DFT results

PBEsol+D3(BJ) run on BiSbSeS2, sheet finished: ionization energy = 5.84 eV
HSE06@PBE run on galena (lead sulfide) [Fm-3m], (001) face, 15.1 Å film finished: ionization energy = 4.74 eV; vs measured: PbS (Fm-3m): ionisation energy = 5 eV (photoemission threshold)
PBEsol+D3(BJ) run on Zn2PBr [P3m1], sheet, 1 layer (remark: doubtful) finished: ionization energy = 4.48 eV
optB86b-vdW run on Sn2PbS3 [P-3m1], (10-10) face, 14.5 Å film finished: ionization energy = 4.97 eV
r²SCAN run on In2WO6 [P42/mnm], (001) surface, 9.6 Å film finished: ionization energy = 5.16 eV
PBEsol run on Sb2SeTe2, neutral Te-on-Se antisite in a sheet, 35-atom cell (remark: doubtful) finished: ionization energy = 5.35 eV
PBE+D3 run on wurtzite cadmium sulfide, (10-10) face, 10.9 Å film finished: ionization energy = 5.96 eV; vs measured: CdS (P63mc): ionisation energy = 7.26 eV (photoemission)
PBE run on 1T-HfSe2 [P-3m1], sheet, 1 layer finished: ionization energy = 5.48 eV
PBE run on NbN [I41md], (110) surface, 17.5 Å film finished: ionization energy = 2.89 eV
HSE06 run on ordered Ga0.2Al0.8P [I-4m2], (100) face, 5.8 Å film finished: ionization energy = 6.03 eV
PBEsol run on corundum-type indium oxide [R-3c], (0001) face, 19.3 Å film finished: ionization energy = 6.40 eV; vs measured: In2O3 (Ia-3): ionisation energy = 8.15 eV
rev-vdW-DF2 run on H4SnN2F2 [C2/m], 2D sheet, 1 layer finished: ionization energy = 6.23 eV
r²SCAN+D3(BJ) run on CdTeMoO6 [P-42_1m], 2D sheet, 2 layers finished: ionization energy = 8.29 eV
r²SCAN run on potassium bismuth sulfide [R-3m], (10-10) face, 7.2 Å film finished: ionization energy = 4.51 eV
PBEsol run on In2NP [R3m], (11-20) surface, 7.6 Å film finished: ionization energy = 5.17 eV
PBE run on chalcopyrite copper gallium diselenide [I-42d], (110) face, 7.9 Å film finished: ionization energy = 5.12 eV
rev-vdW-DF2 run on rhombohedral germanium selenide [R3m], 2D sheet, 1 layer (remark: doubtful) finished: ionization energy = 6.32 eV; vs measured: GeSe (orthorhombic (GeS-type, Pnma)): ionisation energy = 5.47 eV (photoemission)
PBE+D3(BJ) run on ordered Cd0.5Zn0.5Cl2 [C2/m], 2D sheet, 1 layer finished: ionization energy = 7.84 eV
revPBE run on ordered Sb2Se1.5Te1.5 [C2/m], (010) face, 8.3 Å film finished: ionization energy = 4.96 eV
PBE run on GaAl3Sb4 [R3m], (11-20) surface, 11.0 Å film finished: ionization energy = 4.74 eV
PBE run on orthorhombic calcium fluoride, (001) face, 10.4 Å film finished: ionization energy = 7.69 eV; vs measured: CaF2 (Fm-3m): ionisation energy = 11.96 eV (printed as work function, counted from valence band top)
rSCAN run on zinc blende indium nitride, (110) face, 14.3 Å film finished: ionization energy = 5.45 eV
r²SCAN run on RbO3Br [R3m], (11-20) face, 12.3 Å film finished: ionization energy = 6.87 eV
rev-vdW-DF2 run on GeBi2S2Te2 [R3m], 2D sheet, 1 layer (remark: doubtful) finished: ionization energy = 5.84 eV